Computed values

| Crystal | Symmetry | Case | Functional | Remark | Result | measured |
|---|---|---|---|---|---|---|
| BaNb2O6 | No. 51 | -1.6% isotropic strain within the (010) plane | DFT-LDA | - | calculated Eg (direct) 2.337 eV | unstrained BaNb2O6 (C2221): band gap = 3.84 eV (powder, diffuse reflectance) |
| GeOSr3 | No. 62 | +1.2% [010] uniaxial strain | GW (G₀W₀@r2SCAN) | doubtful: the k-mesh, or the interpolation on it, may be too coarse | calculated Eg (direct) 0.870 eV | - |
| BaCaGeS4 | No. 11 | -2% [100] uniaxial strain | DFT (PBEsol) | - | calculated Eg (direct) 2.446 eV | - |
| C18H12N6NiS4 | No. 2 | P = 2 GPa | HISS | - | calculated Eg (direct) 2.337 eV | - |
| CdPb2SnTe4 | No. 160 | - | HSE12 | - | calculated Eg (direct) 1.123 eV | - |
| CaSbTe3 | R-3 | - | rev-vdW-DF2 | - | calculated Eg (direct) 0.827 eV | - |
| TlSe-type In0.5Ga0.5Te | - | +1% [100] uniaxial strain | r2SCAN meta-GGA | doubtful: the gap is so narrow that the bands may be crossed or inverted | calculated Eg (direct) 0.086 eV | - |
| Ge6SSe3Te2 | No. 156 | +3% isotropic strain within the (0001) plane | HSE06 hybrid DFT | - | calculated Eg (direct) 0.875 eV; hole effective mass (harmonic mean over directions) 0.166 mₑ; energy relative to the unstrained structure 12.56 meV per atom; mean in-plane stress (negative in compression) 2.824 GPa | - |
| LaO4Ta | No. 61 | +2.4% isotropic strain within the (001) plane | HSE06 hybrid DFT | - | calculated Eg (direct) 4.397 eV; hole effective mass (harmonic mean over directions) 0.945 mₑ; energy relative to the unstrained structure 14.10 meV per atom; mean in-plane stress (negative in compression) 6.308 GPa | - |
| scheelite-type O4VY | - | -4.5% [001] uniaxial strain, lateral dimensions fixed | r2SCAN meta-GGA | - | calculated Eg (direct) 3.127 eV | unstrained O4VY (I41/amd): band gap = 3.8 eV |
| GePb2Te3 | No. 71 | constrained to the Sn2GeTe3 lattice | HSE06 hybrid DFT | - | calculated Eg (direct) 0.755 eV | - |
| Ba2SrWO6 | C2/m | +0.75% biaxial strain in the (010) plane | r2SCAN meta-GGA | - | calculated Eg (direct) 3.411 eV | - |
| AgKO2 | No. 15 | - | CAM-B3LYP | - | calculated Eg (direct) 6.456 eV | - |
| MgBrI | P63mc | at 4 GPa | HSE06+D3(BJ) | - | calculated Eg (direct) 4.301 eV | - |
| B2O9S2 | No. 5 | +1% isotropic strain within the (001) plane | r2SCAN+D3(BJ) | - | calculated Eg (direct) 7.940 eV | - |
| Cu4P3S4 | No. 2 | constrained to the Cu4P3Se4 lattice | M08-SO | - | calculated Eg (direct) 4.785 eV | - |
| S7Sb2 | No. 2 | -2% isotropic strain within the (001) plane | HSE06+D3(BJ) | - | calculated Eg (direct) 1.911 eV | - |
| C6H5NO3 | No. 11 | P = 1 GPa | TPSS | - | calculated Eg (direct) 2.931 eV | - |
| Ag2AlCl6Na | No. 146 | P = 6 GPa | RS-DDH | - | calculated Eg (direct) 5.647 eV | - |
| CaF2 | Fm-3m | +3% biaxial strain in the (110) plane | HSE06 hybrid DFT | - | calculated Eg (direct) 9.282 eV; hole effective mass (harmonic mean over directions) 1.965 mₑ; energy relative to the unstrained structure 10.31 meV per atom; mean in-plane stress (negative in compression) 3.868 GPa | unstrained CaF2 (Fm-3m): smallest direct gap = 12.1 eV (far-UV reflectance) |
| CSe2 | No. 62 | P = 8 GPa | HSE06+D3 | - | calculated Eg (direct) 1.535 eV | - |
| HfS3Se3Zr2 | No. 8 | -0.8% isotropic strain within the (001) plane | vdW-DF-cx | - | calculated Eg (direct) 0.785 eV | - |
| Cu2CdGeTe4 | I-4 | -4.5% biaxial strain in the (001) plane, other dimensions held | HSE06 hybrid DFT | - | calculated Eg (direct) 0.696 eV | - |
| C6H14Se5 | No. 5 | P = 3 GPa | r2SCAN+D3(BJ) | - | calculated Eg (direct) 3.170 eV | - |